Computed values

GGA-PBEsol predicts that Ta₂TiC₃ (space group I4/mmm) has an ab-plane electron-phonon resistivity at room temperature of 14.74 micro-ohm cm, a phonon resistivity ρ_ph parallel to c at room temperature of 14.13 micro-ohm cm, a total EPC strength λ of 0.546 and a mean free path l_e of conduction electrons at room temperature of 6.100 nm.

GGA-PBEsol gives LiPd (space group P6̄m2) (remark: doubtful) an ab-plane electron-phonon resistivity at room temperature of 2.760 micro-ohm cm and a total EPC strength λ of 0.144.

GGA-PBEsol gives δ′-NbN (space group P63/mmc) (+2.4% biaxial strain in the (0001) plane) an ab-plane electron-phonon resistivity at room temperature of 17.18 micro-ohm cm, a phonon resistivity ρ_ph parallel to c at room temperature of 14.14 micro-ohm cm, a total EPC strength λ of 0.235 and a mean free path l_e of conduction electrons at room temperature of 12.25 nm. In the lab, unstrained NbN (Fm-3m) shows an electron–phonon coupling constant of 0.906 (by McMillan's formula). In the lab, unstrained NbN (cubic, Fm-3m) shows a resistivity of 58 μΩ cm. In the lab, unstrained NbN (phase not stated) shows a resistivity of 60 μΩ cm (293 K).

GGA-PBEsol predicts that TiAgAl (space group I4mm) (on the lattice of TiCuAl) has an ab-plane electron-phonon resistivity at room temperature of 11.71 micro-ohm cm, a phonon resistivity ρ_ph parallel to c at room temperature of 13.23 micro-ohm cm, a total EPC strength λ of 0.192 and a mean free path l_e of conduction electrons at room temperature of 11.77 nm.

GGA-PBEsol gives LaCu₂ (space group P6/mmm) (external pressure of 2.5 GPa) (remark: doubtful) an ab-plane electron-phonon resistivity at room temperature of 16.29 micro-ohm cm, a phonon resistivity ρ_ph parallel to c at room temperature of 27.43 micro-ohm cm, a total EPC strength λ of 0.443 and a mean free path l_e of conduction electrons at room temperature of 6.085 nm.

r²SCAN gives hcp magnesium an ab-plane electron-phonon resistivity at room temperature of 4.330 micro-ohm cm, a phonon resistivity ρ_ph parallel to c at room temperature of 3.863 micro-ohm cm, a total EPC strength λ of 0.229 and a mean free path l_e of conduction electrons at room temperature of 26.89 nm. Experiment gives Mg (P63/mmc) a resistivity of 4.5 μΩ cm (hcp, in the basal plane, 293 K), a resistivity of 3.78 μΩ cm (single crystal, along c, at normal temperature) and an electron–phonon coupling constant of 0.35 (recommended thermodynamic lambda).

GGA-PBEsol gives SrGa₄ (space group I4/mmm) an ab-plane electron-phonon resistivity at room temperature of 14.32 micro-ohm cm, a phonon resistivity ρ_ph parallel to c at room temperature of 41.51 micro-ohm cm, a total EPC strength λ of 0.330 and a mean free path l_e of conduction electrons at room temperature of 12.43 nm.

GGA-PBEsol gives LaRhSi₃ (space group I4mm) an ab-plane electron-phonon resistivity at room temperature of 26.86 micro-ohm cm, a phonon resistivity ρ_ph parallel to c at room temperature of 31.70 micro-ohm cm, a total EPC strength λ of 0.461 and a mean free path l_e of conduction electrons at room temperature of 6.760 nm. In experiments on it, the electron–phonon coupling constant is 0.5 (BaNiSn3 type, by McMillan's formula).

GGA-PBEsol gives fcc copper (-0.8% (001) biaxial strain) an ab-plane electron-phonon resistivity at room temperature of 1.650 micro-ohm cm, a phonon resistivity ρ_ph parallel to c at room temperature of 1.645 micro-ohm cm, a total EPC strength λ of 0.117 and a mean free path l_e of conduction electrons at room temperature of 40.77 nm. In the lab, unstrained Cu (Fm-3m) shows an electron–phonon coupling constant of 0.08 (femtosecond pump-probe reflectivity). In the lab, unstrained Cu (fcc, Fm-3m) shows a resistivity of 1.724 μΩ cm.

GGA-PBEsol gives rock-salt tantalum carbide (+1.6% (001) biaxial strain) (remark: doubtful) an ab-plane electron-phonon resistivity at room temperature of 20.06 micro-ohm cm. When unstrained TaC (fcc, Fm-3m) is measured, the resistivity is 30 μΩ cm (pyrolytic deposit).

GGA-PBEsol gives W3Ti2 (space group I4/mmm) (on the lattice of W3Mo2) an ab-plane electron-phonon resistivity at room temperature of 29.00 micro-ohm cm, a phonon resistivity ρ_ph parallel to c at room temperature of 44.72 micro-ohm cm, a total EPC strength λ of 1.093 and a mean free path l_e of conduction electrons at room temperature of 3.221 nm.

r²SCAN gives Nb₂AlC MAX phase (space group P6₃/mmc) an ab-plane electron-phonon resistivity at room temperature of 11.82 micro-ohm cm, a phonon resistivity ρ_ph parallel to c at room temperature of 60.07 micro-ohm cm, a total EPC strength λ of 0.345 and a mean free path l_e of conduction electrons at room temperature of 9.012 nm. In experiments on Nb2AlC (P63/mmc), the resistivity is 29.4 μΩ cm (ceramic) and the resistivity is 39 μΩ cm (295 K).

GGA-PBEsol predicts that kotulskite (palladium monotelluride) (-3.6% strain applied along the [0001] axis) has an ab-plane electron-phonon resistivity at room temperature of 22.32 micro-ohm cm, a phonon resistivity ρ_ph parallel to c at room temperature of 15.96 micro-ohm cm, a total EPC strength λ of 0.669 and a mean free path l_e of conduction electrons at room temperature of 5.486 nm. When unstrained PdTe (NiAs-type hexagonal, P63/mmc) is measured, the resistivity is 61.7 μΩ cm (single crystal, 300 K, four-probe resistivity). When unstrained PdTe (P63/mmc) is measured, the electron–phonon coupling constant is 0.7 (polycrystal, by McMillan's formula, McMillan formula from Tc and a Debye temperature of 200 K).

GGA-PBEsol gives AlB2-type vanadium diboride (space group P6/mmm) an ab-plane electron-phonon resistivity at room temperature of 8.437 micro-ohm cm, a phonon resistivity ρ_ph parallel to c at room temperature of 6.305 micro-ohm cm, a total EPC strength λ of 0.307 and a mean free path l_e of conduction electrons at room temperature of 9.890 nm. As measured, it has a resistivity of 23 μΩ cm (AlB2 type) and a resistivity of 16 μΩ cm.

GGA-PBEsol gives Ta (space group Im-3m) (-0.5% biaxial strain in the (001) plane) an ab-plane electron-phonon resistivity at room temperature of 12.10 micro-ohm cm, a phonon resistivity ρ_ph parallel to c at room temperature of 12.36 micro-ohm cm, a total EPC strength λ of 0.931 and a mean free path l_e of conduction electrons at room temperature of 3.760 nm. In experiments on unstrained Ta (Im-3m), the resistivity is 12.4 μΩ cm (bulk), the resistivity is 13.5 μΩ cm (298 K) and the electron–phonon coupling constant is 0.69 (tunnelling).

GGA-PBEsol predicts that TiAl₃ (titanium trialuminide) (space group I4/mmm) (in the unit cell of VAl₃) has an ab-plane electron-phonon resistivity at room temperature of 8.335 micro-ohm cm, a phonon resistivity ρ_ph parallel to c at room temperature of 8.543 micro-ohm cm, a total EPC strength λ of 0.148 and a mean free path l_e of conduction electrons at room temperature of 17.44 nm. When TiAl3 (I4/mmm) is measured, the resistivity is 20 μΩ cm (film, approximate value).

GGA-PBEsol gives AlB2-type titanium diboride (space group P6/mmm) (external pressure of 4.5 GPa) (remark: doubtful) an ab-plane electron-phonon resistivity at room temperature of 5.665 micro-ohm cm and a phonon resistivity ρ_ph parallel to c at room temperature of 7.085 micro-ohm cm. In experiments on TiB2 (P6/mmm) at ambient pressure, the resistivity is 6.7 μΩ cm (single crystal, 298 K, 16.5 and 90 deg from growth axis) and the resistivity is 6.5 μΩ cm (single crystal, along c, 293 K).

r²SCAN gives CuAl (space group P-6m2) an ab-plane electron-phonon resistivity at room temperature of 7.480 micro-ohm cm, a phonon resistivity ρ_ph parallel to c at room temperature of 6.473 micro-ohm cm, a total EPC strength λ of 0.225 and a mean free path l_e of conduction electrons at room temperature of 21.71 nm. When CuAl (C2/m) is measured, the resistivity is 8.7 μΩ cm (295 K). When CuAl (body-centered orthorhombic) is measured, the resistivity is 11.4 μΩ cm.

GGA-PBEsol predicts that C15 ZrMo₂ (+1.2% (001) biaxial strain) has an ab-plane electron-phonon resistivity at room temperature of 13.17 micro-ohm cm, a phonon resistivity ρ_ph parallel to c at room temperature of 13.53 micro-ohm cm, a total EPC strength λ of 0.296 and a mean free path l_e of conduction electrons at room temperature of 9.297 nm.

GGA-PBEsol predicts that MgCu2-type ZrZn₂ (uniaxially strained by -3% along [001], zero transverse strain) has an ab-plane electron-phonon resistivity at room temperature of 63.88 micro-ohm cm, a phonon resistivity ρ_ph parallel to c at room temperature of 64.18 micro-ohm cm and a mean free path l_e of conduction electrons at room temperature of 1.792 nm.

GGA-PBEsol gives HfMoN2 (space group P-6m2) (remark: doubtful) an ab-plane electron-phonon resistivity at room temperature of 125.0 micro-ohm cm, a phonon resistivity ρ_ph parallel to c at room temperature of 157.7 micro-ohm cm, a total EPC strength λ of 2.219 and a mean free path l_e of conduction electrons at room temperature of 0.910 nm.

r²SCAN predicts that niobium indium carbide MAX phase (space group P6₃/mmc) has an ab-plane electron-phonon resistivity at room temperature of 20.22 micro-ohm cm, a phonon resistivity ρ_ph parallel to c at room temperature of 40.10 micro-ohm cm, a total EPC strength λ of 0.383 and a mean free path l_e of conduction electrons at room temperature of 6.582 nm.

GGA-PBEsol gives CuAl3 (space group I4/mmm) an ab-plane electron-phonon resistivity at room temperature of 4.576 micro-ohm cm, a phonon resistivity ρ_ph parallel to c at room temperature of 5.306 micro-ohm cm, a total EPC strength λ of 0.434 and a mean free path l_e of conduction electrons at room temperature of 13.33 nm.

GGA-PBEsol predicts that Ta₂Si (ditantalum silicide) (space group P3̄m1) has an ab-plane electron-phonon resistivity at room temperature of 23.93 micro-ohm cm, a phonon resistivity ρ_ph parallel to c at room temperature of 36.19 micro-ohm cm, a total EPC strength λ of 0.508 and a mean free path l_e of conduction electrons at room temperature of 6.096 nm. As measured, Ta2Si (C16, I4/mcm) has a resistivity of 124 μΩ cm. As measured, Ta2Si (I4/mcm) has a resistivity of 124 μΩ cm (293 K).